GGA-PBEsol run on InGaPBi in P3m1 finished: average volume per atom = 28.3 Å^3/atom
PET-OMAD-S (machine-learned potential) run on SrCaO2 in R-3m finished: stiffness matrix element C44 = 68.61 GPa, VRH Poisson's ratio = 0.239, longitudinal sound velocity vl (polycrystalline) = 6.530 km s⁻¹, vt (polycrystal) = 3.826 km s⁻¹, Debye temperature from elastic constants = 510.6 K
GGA-PBEsol run on Heusler LiAg2In in Fm-3m finished: average volume per atom = 17.2 Å^3/atom [experimental value: volume 17.72 Å³/atom (diffraction)]
GGA-PBEsol run on HfTi2N2 in Immm, at 10 GPa finished: average volume per atom = 11.6 Å^3/atom